Formula, Space group, Case, experiment, Functional, Remark, Result
MnP-type iron monophosphide, "Pnma, orthorhombic", "substitutional Te on the P site, +4.5% biaxial strain in the (001) plane, 1/16 doping", -, DFT-PBEsol, -, lattice constant a 5.328 Å; lattice constant b 3.140 Å; lattice constant c 5.617 Å; mean distance from the doped site to its 6 nearest neighbours 2.460 Å; change in volume per atom 1.289 %
GeSb2Se2Te2, "R3m, rhombohedral", -, -, SCAN, doubtful: it includes the strain energy of another functional's geometry, formation energy -0.12 eV per atom
Al4SbPAs2, "Pm, monoclinic", "neutral antisite As on the P sublattice, 32-atom supercell, elemental reference states", -, DFT-PBE, -, formation energy 0.15 eV
Al3InO6, R3, -, -, RPBE, -, electron effective mass 0.36 electron masses
ferroelectric LiTaO3, R3c, "(11-20) surface, 7.7 Å film", -, DFT-PBEsol, -, ionization energy 7.03 eV
ScAl3O6, "R3, rhombohedral", "neutral Al vacancy (site 3 of 3), 40-atom supercell, elemental reference states", -, r2SCAN+rVV10, -, formation energy 12.78 eV
Mn2CoNiP2, "P21/m, monoclinic", "substitutional Fe on the Mn site (site 1 of 2), x_Fe = 25%", -, DFT (LDA), -, density of states within about 0.4 eV of the Fermi level 0.760 states/eV per atom; spin polarisation near the Fermi level -36.28 %; net spin moment of the cell 8.225 μB; largest spin moment on one atom 2.181 μB
Ta3VZr4C4N4, "P3m1, trigonal", "substitutional W on the Ta site, 1 of 6 replaced", -, DFT-PBEsol, -, density of states within about 0.4 eV of the Fermi level 0.608 states/eV per atom
WMoN2, "Imm2, orthorhombic", "(100) slab, 4.3 Å thick film", -, DFT-PBEsol, -, density of states within about 0.2 eV of the Fermi level 0.680 states/eV per atom
ferroelectric sodium nitrite, -, -, volume = 13.92 Å³/atom (diffraction), DFT-PBEsol, -, volume 13.3 Å³ per atom
Ni4AgCuIn2, "Pm, monoclinic", -, -, AM05, -, density of states within about 0.4 eV of the Fermi level 0.615 states/eV per atom
Nb2CN, "Imm2, orthorhombic", "(100) slab, 6.0 Å thick film", -, DFT-r2SCAN, -, work function 4.00 eV
Sc2AlIn3N6, "C2/m, monoclinic", "(010) slab, 14.3 Å thick film", -, DFT-PBE, doubtful: it includes the strain energy of another functional's geometry, surface energy 1.78 J/m²
CuPt-ordered Ga2PAs, -, "(11-20) slab, 5.9 Å thick film", -, DFT (LDA), doubtful: it includes the strain energy of another functional's geometry, surface energy 0.92 J/m²
Mg3ZnO4, "P2/m, monoclinic", "substitutional Al on the Zn site, 1 of 4 replaced", -, DFT-r2SCAN, -, calculated widest gap near the Fermi level 3.427 eV; calculated gap between filled and empty levels 0.000 eV
BaHg, "Pm-3m, cubic", "(110) slab, 14.4 Å thick film", -, DFT-PBE, -, work function 2.51 eV